According to PW91, layered lithium nickel oxide (R-3m, rhombohedral) (+1.5% (0001) biaxial strain) (remark: doubtful: the average over energy may be far from the value at the Fermi level itself, and can even change the other way) has a density of states within about 0.2 eV of the Fermi level of 0.594 states/eV per atom.
According to PBEsol, Co2PdPtNi2 (P3m1, trigonal) (uniaxial [0001] strain of -0.8%) has a mean transverse strain of 0.198 %.
According to PBEsol, NaY2FeO6 (R-3, rhombohedral) has a calculated band gap of 0.76 eV.
According to HSE06@PBE, MgZn3O4 (P3m1) (+2% uniaxial strain along [0001]) has a calculated smallest direct gap of 2.930 eV. Measurements on MgZn3O4 (alloy, P63mc) find a band gap of 3.83 eV (film, optical absorption).